Ti3GeAs4O2 (space group P1)
functional: PBE
average nearest-neighbor distance for titanium atoms: 1.805 Å

ordered Ba0.5Sr0.5Hf0.5Zr0.5O3 (space group I-4), (100) surface plane, thickness t = 5.9 Å
functional: revTPSS
ionization potential (IP): 4.95 eV

NaNO2 (space group Imm2), (110) surface plane, thickness t = 8.9 Å
functional: PBE
calculated Eg (direct): 2.420 eV
measured: bulk NaNO2 (Imm2): optical gap 3.14 eV (single crystal, 298 K, approximate, optical absorption edge)

YAlO3 (space group R32), N_O defect (next to 2 Al and 2 Y), 4.17% N doping
functional: r2SCAN
lattice constant a: 5.355 Å
cell length c: 13.82 Å
average of the 4 shortest interatomic distances from the doping site: 2.097 Å
volumetric strain based on volume per atom: 0.586 %

MoGe2, (001) film, around 12 angstroms thick, outermost germanium swapped out for silicon
functional: PBEsol
density of states N(E) averaged over approximately EF ± 0.2 eV: 0.530 states/eV per atom

MnAs (space group Pnma)
functional: PBEsol
density of states N(E) averaged over approximately EF ± 0.2 eV: 0.548 states/eV per atom
spin polarization P close to the Fermi level: -43.56 %
largest on-site spin moment: 1.705 μB
measured: MnAs (P63/mmc): ordered moment 3.3 μB (for Mn, at 4 K, by neutron diffraction)

Al3PAsSb (space group Cm), (010) surface plane, thickness t = 6.1 Å
functional: HSE06@PBE
CBM depth below vacuum: 4.90 eV

Si (space group P-1)
functional: PBE
lattice constant a: 3.869 Å
lattice constant b: 6.372 Å
cell length c: 7.228 Å

LaIn3 (space group Pm-3m), (111) surface plane, thickness t = 10.8 Å
functional: PBEsol
E_surf: 0.84 J m-2

wolframite-type ScTaO4, (001) surface plane, thickness t = 5.2 Å
functional: PBE
mean NN distance: 1.907 Å
geometric slab thickness excluding atomic radii: 4.250 Å
shortest nearest-neighbor distance: 1.836 Å

InScO3 (space group P63/mmc), neutral O_i defect, 30 atoms/cell
functional: PBE
calculated maximum gap around the Fermi energy: 2.096 eV
calculated ε(lowest unoccupied) − ε(highest occupied): 2.096 eV

Ti2Ni2In (space group P42/mnm), (100) surface plane, thickness t = 13.7 Å
functional: PET-OMAD-S (machine-learned potential)
E_surf: 1.95 J m-2

YInN2 (space group P4/mmm), (110) surface, 7.2 Å film
functional: PBEsol
mean NN distance: 2.323 Å
geometric slab thickness excluding atomic radii: 4.757 Å
shortest nearest-neighbor distance: 2.284 Å

Ga2Al2PNSb2 (space group P2)
functional: revPBE
density of states N(E) averaged over approximately EF ± 0.4 eV: 0.229 states/eV per atom

Pt5InP (space group P4/mmm)
functional: PBEsol
density of states N(E) averaged over approximately EF ± 0.4 eV: 0.264 states/eV per atom

PbCdI4 (space group P3m1), Au substituting for Cd, 1 in 4
functional: PBE+rVV10L
total magnetic moment per cell: 1 μB
largest on-site spin moment: 0.268 μB